DFT results

Within GGA-PBEsol, trigonal BaZnBiH [P3m1] is found to have a lowest zone-center optical phonon frequency (negative if imaginary) of 87.40 cm⁻¹.

Within HSE, monoclinic ordered Mg$_{0.25}$Hg$_{0.5}$Zn$_{0.25}$Se$_{0.25}$Te$_{0.75}$ [Cm] (remark: doubtful: it includes the strain energy of another functional's geometry) is found to have an excess enthalpy over a mechanical mixture of Cm Mg$_3$ZnSeTe$_3$ and Cm Hg$_3$ZnSeTe$_3$ of -2.258 meV per atom.

hexagonal CoS [P6$_3$/mmc] (on the lattice of TaS) was studied in r²SCAN, where its mean nearest-neighbor separation equals 2.514 Å and its mean distance between the cobalt site and the 6 closest atoms equals 2.514 Å.

Ga2PSb [C2/m] was studied in PET-OMat-S (machine-learned potential) (remark: without LO-TO splitting), where its highest-frequency Γ mode without LO–TO splitting equals 174 cm⁻¹.

SrMg2Sb2O8 [R-3] was studied in r2SCAN+D3(BJ), where its lowest zone-center optical phonon frequency (negative if imaginary) equals -66.27 cm⁻¹, its average high-frequency dielectric constant equals 3.455, its mean long-wavelength refractive index equals 1.859 and its extraordinary minus ordinary refractive index equals -0.018.

Within Stillinger-Weber (force field), HgTe [F-43m] (+2% uniaxial strain along [111]) is found to have a volume per atom of 33.9 Å³ per atom. In the lab, unstrained HgTe (F-43m) shows a volume of 34.01 Å³/atom (diffraction).

tetragonal Cs$_5$AgO$_2$Te [P4/mmm] was studied in AM05, where its theoretical E$_{gap}$ equals 1.28 eV.

tetragonal LaLuCu$_2$O$_2$Se$_2$ [P4mm] (-1.6% uniaxial strain along [100]) was studied in PET-MAD-S 1.6 (machine-learned potential), where its E(ε) − E(0) equals 1.748 meV per atom and its σ (uniaxial, tension positive) equals -2.112 GPa.

rhombohedral ordered Hf$_{0.25}$Zr$_{0.75}$I$_2$ [R3m] was studied in rVV10 (remark: without LO-TO splitting), where its highest-frequency Γ mode without LO–TO splitting equals 216 cm⁻¹.

triclinic AuPbAsO$_4$ [P-1] was studied in GGA-PBEsol, where its Voigt–Reuss–Hill shear modulus equals 16.37 GPa, its Young's modulus (Voigt–Reuss–Hill average) equals 42.67 GPa, its isotropic Poisson ratio (VRH) equals 0.303, its isotropic aggregate V$_P$ equals 2.682 km/s and its shear sound speed (polycrystalline) equals 1.425 km/s.

CaCu4Cd [F-43m] was studied in DFT-LDA, where its density of states within about 0.2 eV of the Fermi energy equals 0.579 states/eV per atom.

Within MACE-MPA-0 (machine-learned potential), rhombohedral BaPdAgZn [R3m] (remark: without LO-TO splitting) is found to have a highest-frequency Γ mode without LO–TO splitting of 148 cm⁻¹.

triclinic Ga$_6$N$_2$P$_2$SbAs [P1] was studied in r²SCAN, where its formation energy from the elements equals -0.28 eV/atom.

Within DFT-LDA, NaAlHfPbO6 [R3] is found to have a formation energy from the elements of -2.64 eV/atom.

orthorhombic In$_7$N$_3$As$_3$Sb [Imm2] (-0.8% uniaxial strain along [001]) was studied in HSE, where its theoretical E$_{gap}$ equals 0.00 eV.

Within BEEF-vdW, monoclinic Mg$_2$Hg$_4$Se$_5$S [Cm] (+1.5% biaxial strain in the (100) plane) is found to have a volume per atom of 29.9 Å³ per atom.

Within HSEsol, orthorhombic VWRhPt [Pmmm] (+1.5% shear strain between [100] and [001]) is found to have a theoretical E$_{gap}$ of 0.00 eV.

Within DD-r2SCANH+SOC, rhombohedral BiAlF$_6$ [R-3] (at 12 GPa) is found to have a theoretical minimum direct energy gap of 8.208 eV.

Within PBEsol+D3(BJ), GaAlN2 [P4/mmm] (+2% biaxial strain in the (100) plane) is found to have an E(ε) − E(0) of 13.05 meV per atom and an average in-plane normal stress (+ tensile, − compressive) of 11.80 GPa.

tetragonal KTaN$_2$ [I-42d] was studied in GGA-PBEsol, where its Debye temperature Θ$_D$ from the average sound velocity equals 283.2 K.

monoclinic ordered LaGaTe$_{0.5}$Se$_{1.5}$ [Pm] was studied in HSE, where its formation energy from the elements equals -1.49 eV/atom.

B2 PdAl (+1.12% shear strain between [110] and [001]) was studied in HSE (remark: without LO-TO splitting), where its highest-frequency Γ mode without LO–TO splitting equals 236 cm⁻¹.

Within r2SCAN+D3(BJ), monoclinic AgGaP$_2$Se$_6$ [C2] is found to have an average distance from Se to the nearest atom of 2.198 Å.

Within r²SCAN, tetragonal TiAuZn [P4mm] (remark: doubtful: two programs disagree under PBEsol) is found to have a net magnetic moment μ of 0.31 Bohr magnetons per atom.

trigonal Bi$_2$STeBr$_2$ [P3m1] (on the lattice of Bi2STeCl2) was studied in r2SCAN+D3(BJ), where its theoretical E$_{gap}$ equals 1.26 eV.

monoclinic LaCuGa [C2/m] was studied in GGA-PBEsol, where its isotropic aggregate V$_P$ equals 3.624 km/s, its shear sound speed (polycrystalline) equals 1.785 km/s and its Debye temperature Θ$_D$ from the average sound velocity equals 218.1 K.

Within GGA-PBEsol, orthorhombic ordered Ti$_{0.5}$Zr$_{0.5}$B [Amm2] (on the lattice of TiTaB2) is found to have an electron-phonon mass enhancement parameter λ of 0.367 and a mean free path of electrons at 300 K of 5.193 nm.

trigonal Y$_2$ZrN$_3$ [P-3m1] was studied in HSE, where its C$_{33}$ equals 410.5 GPa, its C$_{44}$ equals 153.6 GPa, its isotropic Poisson ratio (VRH) equals 0.204, its isotropic aggregate V$_P$ equals 7.962 km/s, its shear sound speed (polycrystalline) equals 4.856 km/s and its Debye temperature Θ$_D$ from the average sound velocity equals 671.5 K.

tetragonal Na$_5$PS [P4/mmm] was studied in BEEF-vdW, where its lowest zone-center optical phonon frequency (negative if imaginary) equals 49.78 cm⁻¹.

monoclinic LaZnAl [C2/m] was studied in GGA-PBEsol, where its volume per atom equals 22.4 Å³ per atom.

rhombohedral TiNbC$_2$ [R3m] was studied in HSE (remark: without LO-TO splitting), where its highest-frequency Γ mode without LO–TO splitting equals 736 cm⁻¹.

Within PET-OMat-S (machine-learned potential), Mg2GeSiAs4 [I-4] is found to have a Voigt–Reuss–Hill shear modulus of 27.41 GPa, a Young's modulus (Voigt–Reuss–Hill average) of 70.34 GPa, a C$_{11}$ of 84.98 GPa, a C$_{12}$ of 40.12 GPa, a C$_{13}$ of 42.59 GPa and a C$_{33}$ of 68.00 GPa.